Simulation summary

When bismuthinite (Bi2S3) (space group Pnma) is calculated with HSE06, the computed band gap is 1.77 eV. In experiments on Bi2S3 (Pnma), the band gap is 1.3 eV (orthorhombic).

When zircon-type ScPO4 (space group I41/amd) is calculated with HSE06, the computed band gap is 6.70 eV. When it is measured, the optical gap is 7.0 eV (single crystal, excitonic).

When Ba8Bi4ScGa3O24 (space group I4/mmm) is calculated with r2SCAN, the computed band gap is 0.43 eV.

We ran DD-RSH-CAM with spin-orbit coupling on BeZnSi2As4 (space group I-4) and found that its computed band gap is 1.66 eV.

When NiO2 (space group Pnnm) is calculated with HSE06, the computed band gap is 0.61 eV.

We ran HSE06 on K12BiNb3O16 (space group R3m) and found that its computed band gap is 3.49 eV.

We ran HSE06 with spin-orbit coupling on Be2PoTe (space group Pmc21) and found that its computed band gap is 1.76 eV.

When Ba4Ga2HfTeO12 (space group C2/m) is calculated with DD-r2SCANH with spin-orbit coupling, the computed band gap is 3.84 eV.

When Cs5As3O10 (space group C2/c) is calculated with HSE06, the computed band gap is 5.40 eV.

When Ba4Sc2Hf2O11 (space group Ima2) is calculated with r2SCAN, the computed band gap is 2.48 eV.

We ran PBE0 on Ca16BiSi7O31F (space group Cm) and found that its computed band gap is 6.16 eV.

We ran DD-r2SCANH with spin-orbit coupling on TiSn6O8 (space group F-43m) and found that its computed band gap is 3.03 eV.

We ran r2SCAN on Cr46Rh7Al6 (space group I4/mmm) and found that its computed band gap is 0.00 eV.

When B4AsP3 (space group Pmn21) is calculated with HSE06, the computed band gap is 1.68 eV.

We ran HSE06 on ZnSe2O5 (space group Pbcn) and found that its computed band gap is 4.41 eV.

We ran r2SCAN on V7N9 (space group P-31m) and found that its computed band gap is 0.00 eV.

When pyrochlore Y2Mn2O7 is calculated with HSE06, the computed band gap is 2.78 eV.

We ran r2SCAN on Pt2Ge3 (space group Pnma) and found that its computed band gap is 0.00 eV.

We ran HSE06 on RaSn2O5 (space group C2/c) and found that its computed band gap is 2.93 eV.

We ran HSE06 on BeSiAs2 (space group Pca21) and found that its computed band gap is 1.67 eV.

We ran DD-RSH-CAM with spin-orbit coupling on ZnInAlSnN4 (space group Pc) and found that its computed band gap is 2.43 eV.

We ran HSE06 on Rb15Ag8Tb8CuCl48 (space group R3m) (remark: 4f levels left out) and found that its computed band gap is 4.68 eV.

When Zn2InGaO5 (space group R3m) is calculated with r2SCANh, the computed band gap is 2.58 eV. Experiment gives Zn2InGaO5 (P63/mmc) a band gap of 3.23 eV (powder, optical gap).

We ran HSE06+D3 on ZrBr2 (space group P63/mmc) and found that its computed band gap is 1.01 eV.

We ran DD-r2SCANH with spin-orbit coupling on HfGeO4 (space group I41/amd) and found that its computed band gap is 7.45 eV.

When NaLaTi2O6 (space group Cmmm) is calculated with DD-RSH-CAM with spin-orbit coupling, the computed band gap is 4.69 eV.

When Bi2PdO4 (space group P4/ncc) is calculated with HSE06, the computed band gap is 1.46 eV.

When Th2Co2In (space group Cmmm) is calculated with r2SCAN, the computed band gap is 0.00 eV.

We ran r2SCAN on Rb12Zn17GeS24 (space group C2) and found that its computed band gap is 2.23 eV.

We ran r2SCAN on Ag4Ir4O13 (space group F-43m) and found that its computed band gap is 0.00 eV.

When CsLaTe4 (space group P4/nbm) is calculated with HSE06, the computed band gap is 1.01 eV.

We ran r2SCAN on Ti3Pt25 (space group P2/m) and found that its computed band gap is 0.00 eV.